Cs₂KAsO₄ (P2₁/m, monoclinic)
functional: r²SCAN
slope of Eg versus pressure: 188 meV/GPa
calculated dE_g/d ln V: -5.33 eV
calculated derivative of the smallest direct gap with respect to ln V: -5.55 eV
K: 28.4 GPa

LaYO3 (C2)
functional: r²SCAN
slope of Eg versus pressure: 6.0 meV/GPa
calculated dE_g/d ln V: -0.77 eV
calculated derivative of the smallest direct gap with respect to ln V: -1.88 eV
K: 130 GPa

BaLu2O4 (Pnma)
functional: r²SCAN
slope of Eg versus pressure: -6.8 meV/GPa
calculated dE_g/d ln V: 0.91 eV
calculated derivative of the smallest direct gap with respect to ln V: 0.91 eV
K: 135 GPa

barium zinc pyrophosphate (P1̄, triclinic)
functional: r²SCAN
slope of Eg versus pressure: 62.4 meV/GPa
calculated dE_g/d ln V: -3.44 eV
calculated derivative of the smallest direct gap with respect to ln V: -3.44 eV
K: 55.1 GPa

LaBi3Fe4O12 (Pm)
functional: r²SCAN+U
slope of Eg versus pressure: 4.1 meV/GPa
calculated dE_g/d ln V: -0.74 eV
calculated derivative of the smallest direct gap with respect to ln V: -0.65 eV
d ln M/d ln V: 0.11
K: 178 GPa

C₁₂H₈CoN₄O₂ (P2₁/c, monoclinic)
functional: r²SCAN+rVV10
slope of Eg versus pressure: -41.0 meV/GPa
calculated dE_g/d ln V: 0.57 eV
calculated derivative of the smallest direct gap with respect to ln V: 0.57 eV
d ln M/d ln V: 0.09
K: 14.0 GPa

Rb₂Ca₂(SO₄)₃ langbeinite
functional: r²SCAN
slope of Eg versus pressure: 136 meV/GPa
calculated dE_g/d ln V: -4.64 eV
calculated derivative of the smallest direct gap with respect to ln V: -4.61 eV
K: 34.2 GPa

ferric hypophosphite (R3̄, rhombohedral)
functional: r²SCAN+rVV10
slope of Eg versus pressure: -52.1 meV/GPa
calculated dE_g/d ln V: 1.00 eV
calculated derivative of the smallest direct gap with respect to ln V: 0.95 eV
d ln M/d ln V: 0.00
K: 19.2 GPa

2H-zinc selenide
functional: r²SCAN
slope of Eg versus pressure: 65.9 meV/GPa
calculated dE_g/d ln V: -4.28 eV
calculated derivative of the smallest direct gap with respect to ln V: -4.28 eV
K: 64.9 GPa
measured: ZnSe (F-43m): pressure slope of the gap = 70 meV/GPa (direct gap E0); ZnSe (zincblende, F-43m): bulk modulus = 62.4 GPa

Cs₃MnH₅ (I4/mcm, tetragonal)
functional: r²SCAN
slope of Eg versus pressure: -154 meV/GPa
calculated dE_g/d ln V: 1.91 eV
calculated derivative of the smallest direct gap with respect to ln V: 2.16 eV
d ln M/d ln V: 0.06
K: 12.4 GPa

PtInF6 (C2/m)
functional: r²SCAN+rVV10
slope of Eg versus pressure: -9.3 meV/GPa
calculated dE_g/d ln V: 0.34 eV
calculated derivative of the smallest direct gap with respect to ln V: 1.94 eV
d ln M/d ln V: 0.00
K: 36.5 GPa

CaNi₂O₄ (P1̄, triclinic)
functional: r²SCAN+U
slope of Eg versus pressure: -8.3 meV/GPa
calculated dE_g/d ln V: 0.96 eV
calculated derivative of the smallest direct gap with respect to ln V: 0.43 eV
d ln M/d ln V: 0.68
K: 115 GPa

Ba₂LaInO₅ (Cmc2₁, orthorhombic)
functional: r²SCAN
slope of Eg versus pressure: 11.9 meV/GPa
calculated dE_g/d ln V: -0.89 eV
calculated derivative of the smallest direct gap with respect to ln V: -1.13 eV
K: 74.9 GPa

yttrium orthovanadate (P4/nbm, tetragonal)
functional: r²SCAN
slope of Eg versus pressure: 0.5 meV/GPa
calculated dE_g/d ln V: -0.08 eV
calculated derivative of the smallest direct gap with respect to ln V: -0.08 eV
K: 151 GPa
measured: YVO4 (I41/amd): pressure slope of the gap = 18.7 meV/GPa (by optical absorption, on a single crystal), bulk modulus = 138 GPa

CaSb₂F₈ (C2/m, monoclinic)
functional: r²SCAN+rVV10
slope of Eg versus pressure: -30.6 meV/GPa
calculated dE_g/d ln V: 0.98 eV
calculated derivative of the smallest direct gap with respect to ln V: 2.42 eV
K: 32.1 GPa

KLu(C₂O₄)₂·4H₂O (I4₁/a, tetragonal)
functional: r²SCAN+rVV10
slope of Eg versus pressure: -15.2 meV/GPa
calculated dE_g/d ln V: 0.54 eV
calculated derivative of the smallest direct gap with respect to ln V: 0.58 eV
K: 35.5 GPa